DFT results

Compound & Symmetry & Case & Functional & Result & expt. \\
\hline
CdCu$_{3}$O$_{4}$ & Pm, monoclinic & 15 GPa & DFT (PBEsol) & DOS at E$_{F}$ 0.836 states/eV per atom & - \\
TiAg & P4/nmm, tetragonal & - & rSCAN & DOS at E$_{F}$ 0.566 states/eV per atom; average Fermi velocity 3.936 10⁵ m/s & - \\
SnReS$_{3}$Se & P3m1, trigonal & - & DFT-LDA & DOS at E$_{F}$ 0.403 states/eV per atom; electron spin polarization in an energy window around E$_{F}$ 80.32 %; maximum local spin moment 0.833 μB & - \\
Fe3Se4 & C2/m & - & WC & DOS at E$_{F}$ 0.836 states/eV per atom; electron spin polarization in an energy window around E$_{F}$ -28.51 %; maximum local spin moment 1.547 μB & ordered moment = 2.27 μB (monoclinic Cr3S4 type, powder, for Fe, 4.2 K, neutron diffraction) \\
ordered Mo$_{0.5}$W$_{0.5}$C & P3m1, trigonal & - & DFT (PBEsol) & DOS at E$_{F}$ 0.283 states/eV per atom; average Fermi velocity 3.429 10⁵ m/s & - \\
PdAg$_{2}$ & Immm, orthorhombic & 9 GPa & DFT (PBE) & DOS at E$_{F}$ 0.286 states/eV per atom; average Fermi velocity 10.31 10⁵ m/s & - \\
HfCr$_{2}$ & Fd$\bar{3}$m, cubic & - & DFT (PBE) & DOS at E$_{F}$ 0.603 states/eV per atom & - \\
PdAg & P-6m2 & - & DFT (PBEsol) & DOS at E$_{F}$ 0.451 states/eV per atom; average Fermi velocity 7.038 10⁵ m/s & - \\